DFT results

Al2Ba2O9SnSr (P-3m1, no. 164)
functional: r2SCAN
density of electronic states g(E) within roughly 0.4 eV on either side of the Fermi level: 0.704 states/eV per atom

Mo2N2NbSi (P4mm, no. 99)
functional: PBEsol
density of electronic states g(E) within roughly 0.2 eV on either side of the Fermi level: 0.726 states/eV per atom

FePtF6 (P-31c), spins ferromagnetic
functional: LDA
remark: doubtful: it includes the strain energy of another functional's geometry
E_form: -1.8 eV/atom

CrO8SiY2 (I-4, no. 82)
functional: RS-DDH
calculated band gap: 2.5 eV

bismuth sodium titanate (C2/c, no. 15)
functional: HSE06
bulk elastic modulus: 42 GPa

Cd12Gd3Mg (P-6m2, no. 187)
functional: PBEsol
density of electronic states g(E) within roughly 0.4 eV on either side of the Fermi level: 0.853 states/eV per atom
spin polarization near the Fermi level: -42.64 %
max. atomic spin moment ms: 7.136 μB

Ti2PtAl3 (R-3m)
functional: MACE-MPA-0 (machine-learned potential)
Voigt–Reuss–Hill shear modulus: 84.86 GPa
Young's modulus (Voigt–Reuss–Hill average): 215.0 GPa
C11: 249.8 GPa
C12: 90.81 GPa
C13: 104.1 GPa
C33: 292.1 GPa

Co3Cu3Sn2 (Pmmm), +1% uniaxial strain along [010]
functional: MACE-MPA-0 (machine-learned potential)
cell volume per atom: 14 Å3/atom

Na3Mn2BiO6 (C2), +0.75% biaxial strain in the (001) plane
functional: PBEsol
magnetic moment per atom: 0.0 μ_B/atom

GePdTi (Pnma, no. 62)
functional: OFR2
cell volume per atom: 15 Å3/atom
measured: GePdTi (P-62m): volume 15.52 Å³/atom (293 K, diffraction)

AsMn3 (Pm-3n, no. 223)
functional: PBEsol
cell volume per atom: 11 Å3/atom

CdO4Rb2Ti (I-4, no. 82)
functional: r2SCAN+D3(BJ)
electron effective mass m*: 0.64 m_e

hafnium disulfide (Fd-3m, no. 227)
functional: HSE06+D3
cell volume per atom: 23 Å3/atom

Sn2HfGeO6 (R3)
functional: r2SCAN+rVV10
E_form: -2.3 eV/atom

AgCNO (Pm, no. 6)
functional: r2SCAN+rVV10
calculated band gap: 2.0 eV

BrCl3O4Pb4Sr2 (P1, no. 1)
functional: r2SCAN+rVV10
hole conductivity effective mass (directional harmonic mean): 2.677 m_e